Computed values

tetragonal La$_{2}$AlTe in P4/mmm, no. 123
functional: HISS
average DOS within approximately ±0.2 eV of the Fermi level: 0.686 states/eV per atom
mean carrier speed at the Fermi energy: 3.473 10⁵ m/s
elastic stiffness c11: 60.63 GPa
elastic stiffness c12: 82.07 GPa
elastic stiffness c13: 12.44 GPa
elastic stiffness c33: 129.7 GPa

orthorhombic Ge$_{8}$SiC in Imm2, no. 44
functional: WC
average DOS within approximately ±0.2 eV of the Fermi level: 0.089 states/eV per atom

MnGaGe in P4/nmm, -2.4% uniaxial strain along [100]
functional: vdW-DF
magnetization M: 0.79 μB/atom
experimental value: unstrained MnGaGe (P4/nmm): saturation moment per atom = 0.5533 μB (4.2 K, saturation magnetization)

CdI2-type ZrTe$_{2}$, +2% uniaxial strain along [11-20]
functional: r²SCAN+D3(BJ)
atomic volume: 31.1 Å3/atom

Nb2W4Mo3 in P-3m1
functional: r²SCAN+SOC
average DOS within approximately ±0.2 eV of the Fermi level: 0.435 states/eV per atom

hexagonal LaIrZn in P-6m2, no. 187
functional: PET-MAD-S 1.6 (machine-learned potential)
enthalpy of formation: -0.58 eV atom⁻¹

Ga3BP3Sb in Amm2
functional: GGA-PBEsol
hole effective mass m$_{h}$* harmonically averaged over directions: 0.206 m_e
Hill-averaged shear modulus G$_{H}$: 56.55 GPa
E$_{Hill}$: 139.3 GPa
ν$_{VRH}$: 0.231
Vickers hardness (empirical model): 8.539 GPa

trigonal Sn$_{3}$S$_{5}$Se in P31m, no. 157
functional: r²SCAN+D3(BJ)
remark: without LO-TO splitting
highest phonon wavenumber at q = 0 (without LO–TO splitting): 336 cm^-1

monoclinic AuAlSSe in Pm, no. 6
functional: rVV10
enthalpy of formation: -0.42 eV atom⁻¹

orthorhombic Au$_{2}$GeSe$_{3}$ in Imm2, no. 44
functional: HSE
atomic volume: 25.4 Å3/atom

tetragonal AgBSe$_{2}$ in I-42d, no. 122
functional: r²SCAN+SOC
remark: doubtful: it includes the strain energy of another functional's geometry
enthalpy of formation: -0.13 eV atom⁻¹

rhombohedral ordered Ga$_{0.4}$Al$_{0.6}$P in R3m, no. 160, at 2 GPa
functional: GGA-PBEsol
lowest zone-centre optic mode frequency (negative when imaginary): 62.87 cm^-1
average high-frequency dielectric constant: 9.114
n$_{avg}$ (long-wavelength limit, mean over directions): 3.019
birefringence Δn (n$_{e}$ − n$_{o}$): -0.019

tetragonal ordered Sc$_{0.25}$In$_{0.5}$Al$_{0.25}$N in I-4, no. 82
functional: DFT-LDA
calculated direct band gap: 2.046 eV

orthorhombic CoNi$_{5}$ in Cmmm, no. 65
functional: r²SCAN+rVV10
enthalpy of formation: 0.00 eV atom⁻¹

MnCoNi4 in Pmm2, at 5 GPa
functional: MEAM (force field)
atomic volume: 10.9 Å3/atom

orthorhombic CaScNi$_{2}$Al$_{4}$ in Amm2, no. 38
functional: GGA-PBEsol
bulk elastic modulus: 89 GPa

tetragonal LaCoSi in P4/nmm, no. 129, on the lattice of YCoSi
functional: SOGGA
average DOS within approximately ±0.2 eV of the Fermi level: 0.637 states/eV per atom

ferroelectric LiNbO$_{3}$ in R3c, no. 161, +2.4% shear strain between [0001] and [1-100]
functional: DFT-LDA
calculated bandgap energy: 3.47 eV
experimental value: unstrained LiNbO3 (R3c): band gap = 4.0 eV (approximate value)

rhombohedral YLuPdZnO$_{6}$ in R3, no. 146
functional: MACE-MPA-0 (machine-learned potential)
enthalpy of formation: -2.28 eV atom⁻¹

trigonal ordered Hf$_{0.5}$Ti$_{0.5}$S$_{2}$ in P-3m1, no. 164
functional: r²SCAN0
calculated direct band gap: 2.171 eV

monoclinic La$_{4}$N$_{2}$S$_{3}$ in C2/c, no. 15, +3% uniaxial strain along [010]
functional: r²SCAN
maximum first-shell N–neighbour separation r$_{max}$: 2.420 Å
mean lateral strain ε$_{lat}$: -0.942 %

hexagonal K$_{2}$AgAuTe$_{2}$ in P-6m2, no. 187
functional: HSE
bulk elastic modulus: 27 GPa

tetragonal VIr$_{2}$Zn in P4/mmm, no. 123
functional: r²SCAN
remark: without LO-TO splitting
highest phonon wavenumber at q = 0 (without LO–TO splitting): 300 cm^-1

hexagonal YZn$_{3}$Al$_{2}$ in P6/mmm, no. 191
functional: optB88-vdW
enthalpy of formation: -0.23 eV atom⁻¹

rhombohedral Ta$_{2}$WB$_{6}$ in R-3m, no. 166
functional: PET-OMAD-S (machine-learned potential)
enthalpy of formation: -0.52 eV atom⁻¹

orthorhombic ordered Ga$_{0.5}$Al$_{0.5}$As$_{0.5}$Sb$_{0.5}$ in Pmc2$_{1}$, no. 26
functional: r²SCAN
remark: without LO-TO splitting
highest phonon wavenumber at q = 0 (without LO–TO splitting): 352 cm^-1

InAl3Sb4 in I-42m, +2% biaxial strain in the (100) plane, other dimensions held
functional: GGA-PBEsol
lowest zone-centre optic mode frequency (negative when imaginary): 56.33 cm^-1

RuPtO4 in Cmmm, at 2 GPa
functional: HSE
atomic volume: 10.4 Å3/atom

orthorhombic CaPb$_{4}$S$_{5}$ in Immm, no. 71
functional: GGA-PBEsol
S-wave velocity of the polycrystalline material: 2.198 km s⁻¹
θ$_{D}$ from elastic constants: 248.5 K

AgBiF4 in I41/amd, +2.4% biaxial strain in the (001) plane
functional: PBEsol+D3
E$_{strain}$: 6.612 meV atom⁻¹
avg. in-plane stress (+ = tension): 2.825 GPa

rhombohedral Sc$_{2}$Al$_{3}$Ge in R-3m, no. 166
functional: AM05
atomic volume: 17.4 Å3/atom

Pb2H2O2ClBr in P3m1
functional: GGA-PBEsol
lowest zone-centre optic mode frequency (negative when imaginary): 29.47 cm^-1
average high-frequency dielectric constant: 4.792
n$_{avg}$ (long-wavelength limit, mean over directions): 2.189
birefringence Δn (n$_{e}$ − n$_{o}$): 0.095